DFT results

## HgBe2S2Te in P3m1, trigonal
GGA-PBEsol results
atomic volume: 19.7 Å³ per atom

## TiCuSi2 in P4/nmm
r²SCAN results
atomic volume: 13.6 Å³ per atom

## InAl2B2N5 in Imm2, orthorhombic, uniaxially strained by -3% along [001]
SOGGA11 results
atomic volume: 9.0 Å³ per atom

## SrYAgSe3 in Cmcm
r²SCAN results
atomic volume: 25.8 Å³ per atom

## AlBN2 in P3m1, trigonal, at 5 GPa
GGA-PBEsol results
atomic volume: 8.1 Å³ per atom

## FeGa in Cmcm
r²SCAN+rVV10 results
remark: not the ground state
atomic volume: 13.1 Å³ per atom
measured: FeGa (R-3m): volume = 13.33 Å³/atom (diffraction)

## BeAlGaTe3Se in P1, triclinic
GGA-PBEsol results
atomic volume: 26.5 Å³ per atom

## HfO2 in Pmn2_1, orthorhombic
TM results
atomic volume: 11.1 Å³ per atom
measured: HfO2 (P21/c): volume = 11.53 Å³/atom (diffraction)

## ordered Mg0.5Zn0.5S0.5Se0.5 in Pmm2, orthorhombic, at 0.5 GPa
r²SCAN results
atomic volume: 22.5 Å³ per atom

## Al4GaNPAs3 in Cm, monoclinic
PET-MAD-S 1.6 (machine-learned potential) results
atomic volume: 19.5 Å³ per atom

## TlScCdF6 in P312
r²SCANh results
atomic volume: 18.4 Å³ per atom

## Cu2GaBS4 in I-4, tetragonal
rev-vdW-DF2 results
atomic volume: 16.4 Å³ per atom

## NaLi2AgI4 in I-42m, tetragonal, uniaxially strained by -3% along [110]
r²SCAN results
atomic volume: 35.9 Å³ per atom

## HfZnNiAl in F-43m, cubic
r²SCAN results
atomic volume: 14.7 Å³ per atom

## Ca2ZnTe3 in P6_322, hexagonal
HSE results
atomic volume: 30.0 Å³ per atom

## Nb5Si in Cmmm, orthorhombic
HSE results
atomic volume: 17.0 Å³ per atom